First-principles data

- cubic intermetallic HgYAuGa [#216]: GGA-PBEsol bulk modulus K 91 GPa
- monoclinic Cs2CaCd2Te4 (cesium calcium cadmium telluride) [#12]: MACE-MPA-0 (machine-learned potential) E_form -1.0 eV atom⁻¹
- tetragonal FrGe2F5 [#139]: r2SCAN meta-GGA E_form -2.2 eV atom⁻¹
- orthorhombic LaInSe2 (lanthanum indium selenide) [#31]: PET-OMat-S (machine-learned potential) bulk modulus K 46 GPa
- rhombohedral AuScS2 (gold scandium sulfide) [#166]: DFT-LDA C13 71.42 GPa, C33 291.6 GPa, C44 6.02 GPa, ν_H 0.389
- CsRbPb2STe2 [Cm]: PBE0 (remark: doubtful: it includes the strain energy of another functional's geometry) mixing enthalpy with respect to C2/m Cs2Pb2STe2 and C2/m Rb2Pb2STe2 1.821 meV atom⁻¹
- trigonal Ba2ZnF6 (barium zinc fluoride) [#164], uniaxial strain ε = -0.75% along [0001]: DFT-LDA mean atomic volume 13 Å3/atom
- monoclinic Hg3NI3 [#6]: HSE06 hybrid DFT mean atomic volume 32 Å3/atom
- monoclinic VBiO5 (vanadium bismuth oxide) [#15]: LDA+U mean atomic volume 15 Å3/atom
- triclinic BaGe2O5 [#2]: GGA-PBEsol E_form -2.1 eV atom⁻¹
- orthorhombic BaCu3O4 (barium copper oxide) [#65]: CHGNet 0.3.0 (machine-learned potential) mean atomic volume 15 Å3/atom; vs measured: volume 14.80 Å³/atom (diffraction)
- tetragonal intermetallic SrAg2Au2 [#139]: GGA-PBEsol E_form -0.3 eV atom⁻¹